Computed values

PBEsol predicts that rock-salt YSe in Fm-3m (+1% biaxial strain in the (001) plane) has a resistivity from phonons at 300 K (in the basal plane) of 36.94 μΩ cm, a resistivity from phonons at 300 K (along c) of 31.00 μΩ cm, an electron-phonon coupling constant λ of 0.877 and an electrons' mean free path at 300 K of 3.173 nm.
r²SCAN predicts that AuZnAs in F-43m has a volume of 19.4 Å³ per atom.
PBEsol predicts that wurtzite MgS in P63mc has a density of 2.078 g/cm³, a mean distance to the nearest neighbour of 2.445 Å, a lattice constant a of 4.026 Å, a lattice constant c of 6.418 Å and a mean distance from the S site to its 4 nearest neighbours of 2.447 Å. In the lab, MgS (cubic, Fm-3m) shows a density of 2.68 g/cm³ (theoretical density).
PBEsol predicts that RhCuAl4 in I422, #97 (remark: doubtful) has a density of states within about 0.2 eV of the Fermi level of 0.372 states/eV per atom.
CHGNet 0.3.0 (machine-learned potential) gives CrB-type NiB ((100)-plane biaxial strain: -2.4%) a volume of 8.0 Å³ per atom. Experimentally, unstrained NiB (Cmcm) has a volume of 8.02 Å³/atom (diffraction).
revPBE predicts that L12 NbRh3 has a bulk modulus of 248 GPa.
GW (G₀W₀@PBEsol) predicts that rock-salt CaS in Fm-3m, #225 has a calculated smallest direct gap of 4.910 eV. When CaS (Fm-3m) is measured, the smallest direct gap is 5.3 eV.
LDA predicts that ordered Mg0.5Cd0.5O in P4/mmm, #123 has an elastic Debye temperature of 512.8 K.